Mg3ZnO4 (P-3m1) (P-3m1 order with 25% unlike pairs) was studied in GGA-PBE, where its formation energy equals -2.36 eV/atom.

CdHgS2 (P3m1) was studied in LDA, where its formation energy equals -0.49 eV/atom.

BaGa2 (P4/nmm) was studied in r²SCAN, where its formation energy equals -0.52 eV/atom.

Within PW91, KHfPBr2 (P-6m2) is found to have a formation energy of -1.33 eV/atom.

Within revPBE, GeSb2Se2Te2 (I-4m2) (remark: doubtful: it includes the strain energy of another functional's geometry) is found to have a formation energy of 0.02 eV/atom.

Within SCAN, α-cesium lead iodide is found to have a formation energy of -1.26 eV/atom. Experimentally, CsPbI3 (Pnma) has a formation enthalpy of -538.9 kJ/mol, or -1.117 eV/atom (solution calorimetry in DMSO).

Within r2SCAN+SOC, a nanosheet of CuC2N2S2 (remark: doubtful: it includes the strain energy of another functional's geometry) is found to have a formation energy of 0.24 eV/atom.

Within PET-OMat-S (machine-learned potential), WVN2 (P6_3/mmc) is found to have a formation energy of -0.76 eV/atom.

Within r²SCAN, AuAg2Bi (P-6m2) is found to have a formation energy of 0.17 eV/atom.

Within LAK, TiRuO3 (R3c) (remark: doubtful: it includes the strain energy of another functional's geometry) is found to have a formation energy of -2.36 eV/atom.

Within rev-vdW-DF2, Sn2PF (Pmn2_1) is found to have a formation energy of -0.84 eV/atom.

VWCO (P3m1) was studied in r²SCAN (remark: doubtful: it includes the strain energy of another functional's geometry), where its formation energy equals -0.59 eV/atom.

Within PBE+U, Ca2CrSbO5 (Ima2) is found to have a formation energy of -2.57 eV/atom.

Within PET-MAD-S 1.6 (machine-learned potential), CuAu-ordered AlGaN2 (P-4m2) is found to have a formation energy of -1.16 eV/atom.

BAlAsSb (R3m) was studied in PET-OMat-S (machine-learned potential), where its formation energy equals 0.03 eV/atom.

Within r²SCAN, TiAlO3 (R3c) (remark: doubtful: it includes the strain energy of another functional's geometry) is found to have a formation energy of -3.16 eV/atom.